crystal	space group	case	functional	remark	result	experiment
CdI2-type HfSe2	-	-	MS2	-	calculated E_gap 0.40 eV	band gap 1.1 eV
InGaNSb	#160	(0001)-plane biaxial strain: +2%, cell clamped out of plane	DFT (PBEsol)	-	DOS near E_F (about ±0.2 eV) 0.199 states/eV per atom; average in-plane stress (tensile positive) 3.012 GPa	-
ordered MoS0.75SeTe0.25	#6	-	PBE+D3(BJ)	doubtful	m_e* 0.79 mₑ	-
Ru2PtAg	P3m1	at 8 GPa	DFT (r2SCAN)	-	average volume per atom 14.4 Å³ per atom	-
ZrW4N5	I4/m	-	DFT (r2SCAN)	-	density 13.81 g/cc; mean nearest-neighbour distance 2.107 Å; lattice parameter along the a axis 6.970 Å; c lattice constant 4.439 Å; average nearest-neighbor distance at the 6-coordinate W site 2.240 Å	-
Cs4SeS4	P-43m	+4.5% biaxial strain in the (111) plane, other dimensions held	DFT (PBEsol)	without LO-TO splitting	highest phonon wavenumber at q = 0 (without LO–TO splitting) 270 cm⁻¹	-
MoTiS4	#164	-	DFT (LDA)	-	average volume per atom 17.3 Å³ per atom	-
Co3NiSi8	#12	(001) biaxial strain, ε = +1%	DFT (PBEsol)	-	maximum first-shell bond length around silicon 2.340 Å; lattice strain perpendicular to the (001) planes -0.993 %	-
MnAs2FeO6	R3m	-	DFT (PBE)	-	net magnetization 0.10 Bohr magnetons per atom	-
ordered Hf0.5Ti0.5VO4	#35	-	AM05	-	DOS near E_F (about ±0.4 eV) 0.372 states/eV per atom; near-E_F spin polarization 87.36 %; largest single-site spin moment (m_max) 1.018 Bohr magnetons	-
Cu2SrO2	I41/amd	-	MACE-MPA-0 (machine-learned potential)	-	formation energy per atom -1.48 eV atom⁻¹	-
wurtzite CdTe	P63mc	started as Cmc21	DFT (r2SCAN)	-	elastic constant C33 69.96 GPa; elastic constant C44 11.36 GPa; energy relative to wurtzite 0.00 meV/atom; Poisson's ratio (Hill) 0.348; polycrystalline longitudinal elastic wave velocity v_l 3.223 km s⁻¹; S-wave velocity of the polycrystalline material 1.554 km s⁻¹	CdTe (F-43m): Poisson's ratio 0.4; CdTe (zincblende, F-43m): longitudinal speed of sound 3.35 km/s, transverse speed of sound 1.7 km/s (300 K)